With optB86b-vdW, we obtain for hexagonal TaMoSe4 (space group P-6m2) a DOS near EF (about ±0.4 eV) of 0.369 states/eV per atom. With PBEsol+D3(BJ)-ATM, we obtain for the (110) surface of chalcopyrite AgInSe2 (space group I-42d) (10.7 Å film) a surface energy σ of 0.54 J m⁻². Calculations on the (11-20) surface of HfMoCN (space group P3m1) (5.9 Å film) with DFT (LDA) (remark: doubtful: it includes the strain energy of another functional's geometry) yield a surface energy σ of 3.20 J m⁻². With DFT-PBE, we obtain for alpha-HAlO2 a cell parameter a of 9.528 Å, a b lattice parameter of 2.877 Å, a c-axis length of 4.433 Å, a mass per unit volume of 3.279 g/cc, a mean nearest-neighbour distance of 1.387 Å and a minimum distance between any two atoms of 1.023 Å. Experiment gives it a = 9.425 Å (Pbnm b is Pnma a, on the paper's own axes) and a density of 3.44 g/cm³ (diaspore, single crystal).